CdTe:P ([P] = 10^17 cm⁻³, growth temperature 700 °C, anion share 0.1) / VASP (PBEsol) / base-10 logarithm of the hole concentration per cm³: 16.96 / log10 of the compensating charge concentration in cm⁻³: 15.34 / log10 dopant solubility [cm^-3]: 19.23 / dopant chemical potential relative to saturation: -0.565 eV
intermetallic Zr2Ru3Ir (space group P63/mmc), interstitial O atom (O_i) / r2SCAN meta-GGA / binding energy Eb of one inserted O atom: 1.83 eV / lattice volume expansion due to a single oxygen interstitial: 8.2 Å³ / change in total magnetic moment of the cell on adding one O atom: -0.80 μ_B
HO–Si–O–Si(NH)–F dimers at −1% strain / DFT (PBE) / destabilisation due to strain and steric congestion: 0.60 eV per dimer / ionization potential (IP): 4.86 eV
Sr2La3H13 (space group C2) / an optimally tuned hybrid (PBE-based) / tuned short-range exact-exchange admixture: 22.9 % / spread of the Wannier function used for tuning: 2.54 Å²
Pd overlayer on Pt/Au(111) held at 150 °C / RPBE / lowest swap energy with the first subsurface layer: -0.06 eV / adsorption energy per adsorbed CO: -1.83 eV
Cs2Ag3Te2F(001) surface (space group C2/m) / r2SCAN+rVV10 / IP: 3.16 eV
PbCuI3 (space group P3m1) / r2SCAN+rVV10 / magnetic moment per atom: 0.00 Bohr magnetons per atom
ordered YOI0.5Cl0.5 (space group P4mm), face: (0 0 1) / a learned potential, on slabs that it relaxed and DFT didn't / area-weighted surface energy of the Wulff shape (MLIP-relaxed slabs, no DFT relaxation): 0.33 J/m² / Wulff area fraction of the main facet family from slabs relaxed with a machine-learning potential but not with DFT: 76 % / flatness of the Wulff polyhedron based on surface slabs relaxed only with a machine-learned force field: 6.76 / elongation of the Wulff construction from slabs optimized with a machine learning interatomic potential but not with DFT: 1 / sphericity of the equilibrium crystal shape from slabs relaxed with a machine-learning potential rather than DFT: 0.55 / relative area of the {001} form in the equilibrium morphology (slabs optimised with a machine-learning force field, not by DFT): 76 %
tungsten technetium silicide WTc2Si (space group Fm-3m), (331) face / r2SCAN+rVV10 / surface energy per unit area: 3.33 J/m²
WS2, doped with 10^19.87 cm⁻³ Nb, grown at 900 °C with anion share 1 / HSE06 defect energies with mass action / base-10 logarithm of the hole concentration per cm³: 18.83 / log10 dopant solubility [cm^-3]: 20.35 / dopant chemical potential relative to saturation: -0.394 eV
ordered Mg0.5Zn2.5N2 (space group Pmmn) / r2SCAN meta-GGA / mean atomic volume: 11.7 Å^3/atom
titanium(IV) telluride (space group P63mc) / r2SCAN+D4 / mean atomic volume: 28.3 Å^3/atom [measured: TiTe2 (P-3m1): volume 26.76 Å³/atom (diffraction)]
Hf2Sb3Te(100) surface (space group P4/nmm) / r2SCAN+rVV10 / E_vac − EF: 4.78 eV
beryllium silicon nitride (space group P41212) / r2SCAN meta-GGA / D_calc: 3.12 g/cm^3 / atomization energy per atom: 5.88 eV atom⁻¹ [measured: BeSiN2 (wurtzite, P63mc): density 3.24 g/cm³ (X-ray density)]
barium gold oxide BaAu2O4 (space group Cmmm), (021) face / r2SCAN+rVV10 / IP: 5.28 eV
LaBr2F (space group P63/mmc) / r2SCAN+D3 / mean atomic volume: 27.0 Å^3/atom
glaserite-type K3Na(SeO4)2 (space group P-3m1) / HSE06 hybrid DFT / calculated band gap: 5.96 eV
intermetallic Zr3Ni4Sn3 (space group P3m1) / r2SCAN meta-GGA / calculated band gap: 0.00 eV
barium lanthanum zinc oxide BaLa2ZnO5 (space group I4/mcm) / r2SCAN meta-GGA / magnetic moment per atom: 0.00 Bohr magnetons per atom
AlTeI (space group Pnnm) / r2SCAN+rVV10 / D_calc: 4.33 g/cm^3 / energy relative to the most stable decomposition products: 7 meV/atom / atomization energy per atom: 3.21 eV atom⁻¹
intermetallic Sc3Zr(100) surface (space group I4/mmm) / DFT (PBE) / E_vac − EF: 3.03 eV
Ga3AlO6 (space group R3) / HSE06 hybrid DFT / calculated minimum direct band gap: 5.45 eV [measured: Al0.5Ga1.5O3 (alloy, monoclinic beta, C2/m): band gap 5.15 eV (film, XPS energy loss onset)]
cesium bismuth oxide CsBiO2 (space group C2/c) / r2SCAN meta-GGA / magnetic moment per atom: 0.00 Bohr magnetons per atom
zirconium manganese iron silicide ZrMnFeSi2 (space group I-4m2) / r2SCAN meta-GGA / formation energy from the elements: -0.60 eV atom⁻¹
MoO2Br2 (space group Cc), (100) surface / HSE06, with the vacuum from r2SCAN+rVV10 / ionization energy (HSE06): 7.64 eV / HSE06 electron affinity of the most stable surface: 5.45 eV
Pr2O2Te (space group I4/mmm) / the Hubbard-I limit (on PBEsol, with multiplets scaled to measurement) / f-ion valence in the Hubbard-I approximation: 3 / valence-band-to-f charge-transfer energy in the Hubbard-I approximation: 4.8 eV
threefold vacancy beside Ge and Y in ZrO2 at Δμ(O) = −3.9 eV / VASP (HSE06 single points, Freysoldt) / first-electron relaxation energy: 1.64 eV / vertical trap depth of the first electron: 3.52 eV / effective correlation energy U: -0.551 eV / Eb: 1.27 eV
neodymium copper germanide Nd3Cu4Ge4 (space group Immm) / r2SCAN meta-GGA / formation energy from the elements: -0.66 eV atom⁻¹
ZnS with 15% ZnSe, doped with 10^16.4 cm⁻³ Na, grown at 1000 °C with anion share 1 and 10^−1 bar of hydrogen, annealed at 500 °C / HSE (33% exact exchange) defect and phase energies in mass action (remark: hydrogen from H2 or its compound with the anion, whichever gives it the lower chemical potential) / dopant chemical potential relative to saturation: -0.161 eV
Ba3(PO4)2 (space group R-3m) / r2SCAN meta-GGA / magnetic moment per atom: 0.00 Bohr magnetons per atom
lanthanum scandium germanide La3Sc2Ge3 (space group P4/mmm) / the learned potential PET-MAD, at its own relaxed structure and not DFT's / V0 (MLIP-relaxed structure): 27.82 Å^3/atom / formation energy from a machine learning potential at its own optimized geometries: -0.841 eV atom⁻¹ / energy relative to competing phases from a machine-learning potential at its own optimized geometries: 53 meV/atom
tungsten boride W3B (space group Cmcm), (010) face / r2SCAN meta-GGA / E_vac − EF: 4.63 eV